| Formula | Space group | System | Theory | Remark | Mean atomic volume [Å³/atom] | measured |
|---|---|---|---|---|---|---|
| tetragonal Cu9In2Ge | P4/mmm | biaxially strained by +1% in the (110) plane | PET-OMAD-S (machine-learned potential) | - | 13.3 | - |
| orthorhombic Ta2Ir5Mn | Amm2 | - | r²SCAN | - | 14.9 | - |
| tetragonal BeCu2SiS4 | I-4 | - | HSE | - | 16.8 | - |
| orthorhombic WAu3 | Pmmn | [010] axis strained uniaxially by +1.5% | HSE | - | 16.8 | - |
| triclinic Mg2AsP7 | P1 | [001] axis strained uniaxially by -2% | GGA-PBEsol | - | 19.6 | - |
| Li2PtBr6 | Fm-3m | - | HSE | - | 29.2 | - |
| orthorhombic Hg2Ge2SeS | Pmm2 | - | PET-OMat-S (machine-learned potential) | doubtful: it relaxed to a cell whose proportions differ from the given one's by over 8% | 28.2 | - |
| monoclinic Sn4SeS3 | Pm | biaxially strained by -2.4% in the (010) plane | HSE | - | 24.6 | - |
| rhombohedral Ta3Nb4Co6 | R-3m | biaxially strained by +0.75% in the (0001) plane | MACE-MPA-0 (machine-learned potential) | - | 14.5 | - |
| scheelite-type lutetium vanadate | I4_1/a | [100] axis strained uniaxially by +0.8% | r²SCAN | - | 11.4 | unstrained LuVO4 (I41/amd): volume 12.80 Å³/atom (298 K, diffraction) |
| orthorhombic MgLaYO4 | Aem2 | - | GGA-PBEsol | - | 12.8 | - |
| orthorhombic W4IrPtNi2Al8 | Fmm2 | - | GGA-PBEsol | - | 14.1 | - |
| Ba2LaAcO4Br2 | Amm2 | - | HSE | - | 25.1 | - |
| triclinic Cd2Be4Se3S3 | P1 | - | PET-OMAD-S (machine-learned potential) | - | 18.4 | - |
| tetragonal HfPd2In | P4/mmm | - | MS-PBEl | - | 17.9 | - |
| trigonal Ti4W5 | P-3m1 | biaxially strained by -2% in the (10-10) plane | EAM (force field) | - | 16.2 | - |
| tetragonal Zr8V | I4/mmm | biaxially strained by -1.5% in the (001) plane | GGA-PBEsol | - | 20.8 | - |
| rhombohedral In3GaAl3P7 | R3m | - | HSE | - | 22.6 | - |
| tetragonal osmium(VIII) oxide | I-42m | - | r²SCAN+D3(BJ) | - | 15.4 | OsO4 (C2): volume 16.43 Å³/atom (diffraction) |
| trigonal TiWMn4 | P-3m1 | - | MACE-MPA-0 (machine-learned potential) | - | 12.5 | - |
| HfMo3Ti2N6 | P3m1 | - | MACE-MPA-0 (machine-learned potential) | - | 10.3 | - |
| hexagonal Zn3S2Te | P6_3mc | - | HSE | - | 22.8 | - |
| orthorhombic Gd2Ni8SiGe | Immm | - | r²SCAN | - | 13.6 | - |
| rhombohedral NiAg2Cu4 | R3m | external pressure of 10 GPa | r²SCAN | - | 12.3 | - |